First-principles data

V3O5F (No. 31) was studied in DFT-PBE, where its largest site-resolved magnetic moment equals 1.08 μ_B, its magnetization equals 0.50 T, its abs(P(EF)) equals 100 % and its energetic preference for ferromagnetism over the lowest-lying alternative ordering equals 36 meV per magnetic atom.
Within RPBE, Sr3Ta5O15 (No. 123) (compare: mixture) is found to have a volume calculated with the RPBE functional of 14.21 Å^3/atom and a RPBE formation energy of -2.812 eV atom⁻¹.
Sr4NiO5 (No. 166) was studied in r2SCAN+U, where its largest site-resolved magnetic moment equals 1.70 μ_B, its magnetization equals 0.15 T and its energetic preference for ferromagnetism over the lowest-lying alternative ordering equals 0.0 meV per magnetic atom.
Within DFT-r2SCAN, MnCuAs (P-62m) is found to have a formation energy from the elements of -0.23 eV atom⁻¹.
CuHgSi2O6 (Imma) was studied in DFT-r2SCAN (remark: the magnetic order is undecided), where its net spin moment equals 0.10 μB/atom.
Within DFT-HSE06, Rb3IO5 (No. 63) is found to have a net spin moment of 0.00 μB/atom.
Pt2Cu3Al3 (No. 224) was studied in DFT-r2SCAN, where its net spin moment equals 0.00 μB/atom.
ordered Cs0.5Rb0.5Au (No. 15) (compare: mixture) was studied in PBEsol against the same mixture, where its energy above the competing phase assemblage at the GGA-PBEsol level equals 25 meV/atom.
KPbAlO4 (No. 82) was studied in DFT-PBE, where its theoretical minimum direct band gap equals 2.01 eV.
RbLaTc2O6 (Pmma) was studied in DFT-r2SCAN, where its largest site-resolved magnetic moment equals 1.40 μ_B, its magnetization equals 0.00 T and its energetic preference for ferromagnetism over the lowest-lying alternative ordering equals -374 meV per magnetic atom.
Within r2SCAN+U, SrNdCrO4 (No. 107) is found to have a formation energy from the elements of -3.14 eV atom⁻¹.
Within r2SCAN+rVV10, Lu3ZnP3S (No. 160) is found to have a formation energy from the elements of -1.60 eV atom⁻¹.
Within DFT-r2SCAN, Li3PS4 (No. 31) is found to have a crystallographic density Dx of 1.90 g cm⁻³, an energy above the convex hull of competing phases of -27 meV/atom and a crystal binding energy relative to isolated atoms of 3.57 eV atom⁻¹.
Na2NiIO6 (P1) was studied in r2SCAN+U (remark: the magnetic order is undecided), where its net spin moment equals 0.10 μB/atom.
Within r2SCAN+rVV10, CaMnNi4As4 (No. 119) is found to have a net spin moment of 0.00 μB/atom.
Within r2SCAN+rVV10, ordered Hg0.5Cd0.5Se (No. 19) is found to have a cell volume per atom of 27.9 Å^3/atom.
CaBe2Si2 (No. 139) was studied in DFT-PBE, where its formation energy from the elements equals -0.23 eV atom⁻¹.
Within DFT (LDA), Y3Ag3Sn2Se8 (No. 166) (compare: mixture) is found to have a volume in the local-density approximation of 23.09 Å^3/atom and a LDA formation energy of -0.967 eV atom⁻¹.
Within DFT-HSE06, TlLu2AsSe2 (R-3m) is found to have a theoretical band-gap energy of 0.28 eV.
In experiments on PbI2 (R-3m), the volume is 41.84 Å³/atom (diffraction). Within r2SCAN+rVV10, PbI2 (P21/c) is found to have a cell volume per atom of 39.8 Å^3/atom.
Na5V2N2F10 (No. 2) was studied in r2SCAN+U, where its cell volume per atom equals 14.9 Å^3/atom.
Within r2SCAN+rVV10, CsAlTiO4 (No. 12) is found to have a net spin moment of 0.00 μB/atom.
Within DD-r2SCANH with spin-orbit coupling, Cs2TlSbCl6 (No. 225) is found to have a theoretical band-gap energy of 1.95 eV.
Within DFT-r2SCAN, ZrPtBe (P-62m) is found to have a cell volume per atom of 14.9 Å^3/atom.